Simulation summary

With r²SCAN, we obtain for CaVO<sub>2</sub>H (P4/mmm, No. 123) (remark: not the ground state; doubtful) a near-Fermi-level density of states (DOS, window half-width ≈ 0.2 eV) of 0.391 states/eV per atom.

With PBEsol, we obtain for Cd<sub>3</sub>SnSe<sub>4</sub> (I-42m, No. 121) (keeping the Cd<sub>3</sub>ZnSe<sub>4</sub> lattice) a lowest zone-center optical phonon frequency (negative if imaginary) of -47.42 cm-1.

With PBEsol, we obtain for β-tungsten disilicide a V/N of 13.3 A^3/atom. Experiment gives WSi2 (I4/mmm) a volume of 13.48 Å³/atom (diffraction).

Calculations on BaCdOS (P6<sub>3</sub>mc, No. 186) with PBEsol+D3 (remark: doubtful: it includes the strain energy of another functional's geometry) yield a ΔH<sub>f</sub> of -1.72 eV per atom.